First-principles data

MgLa6In (P1) | GGA-PBE | volume per atom 33.8 Å³/atom
L12 Fe3Pd | GGA-PBE | volume per atom 13.0 Å³/atom; vs measured: volume = 13.91 Å³/atom (diffraction)